Computed values

With DFT (PBEsol), we obtain for Na3P (trisodium phosphide) in Immm a volume per atom of 20.6 A^3/atom. Experimentally, Na3P (P63/mmc) has a volume of 23.32 Å³/atom (165 K, diffraction).

Calculations on MgSiO3 (magnesium metasilicate) in C2/m with SevenNet-0+D3(BJ) (machine-learned potential) yield a volume per atom of 10.0 A^3/atom. In experiments on MgSiO3 (Pbca), the volume is 10.39 Å³/atom (diffraction).

With DFT (LDA), we obtain for CSi3 in P2_1/m a volume per atom of 14.7 A^3/atom.

Calculations on SnSi3 in P3 with GFN1-xTB (tight binding) yield a volume per atom of 24.0 A^3/atom.

With PET-OMat-S (machine-learned potential), we obtain for TaNb2C3 in I4/mmm a volume per atom of 11.4 A^3/atom.

With CHGNet 0.3.0 (machine-learned potential), we obtain for GeSi2N4 in P21/m a volume per atom of 11.3 A^3/atom.

With DFT (LDA), we obtain for TaSnSe4 in P2/m a volume per atom of 23.6 A^3/atom.

With DFT (PBEsol), we obtain for Ti2RuAl in P4/mmm a volume per atom of 14.9 A^3/atom.

Calculations on Pd3PtSe4S4 in P-1 with DFT (PBEsol) yield a volume per atom of 20.2 A^3/atom.

Calculations on TiNiGe in Pnma with PET-OMat-S (machine-learned potential) yield a volume per atom of 14.0 A^3/atom.

With DFT (PBE), we obtain for Y3TlZnAsP3 in R3m a volume per atom of 30.8 A^3/atom.

With MACE-MPA-0 (machine-learned potential), we obtain for Mg2SiGeO6 in R3 a volume per atom of 9.6 A^3/atom.

With DFT (LDA), we obtain for AlInGa6As8 in I-42m a volume per atom of 22.8 A^3/atom.

Calculations on Hf2TiS6 in C2/m with r2SCAN+D3(BJ) yield a volume per atom of 21.2 A^3/atom.

With DFT (PBE), we obtain for Ca2HfZrS6 in R3 a volume per atom of 23.9 A^3/atom.

With DFT (PBEsol), we obtain for ordered Sc0.5In0.5N in C2/m a volume per atom of 11.9 A^3/atom.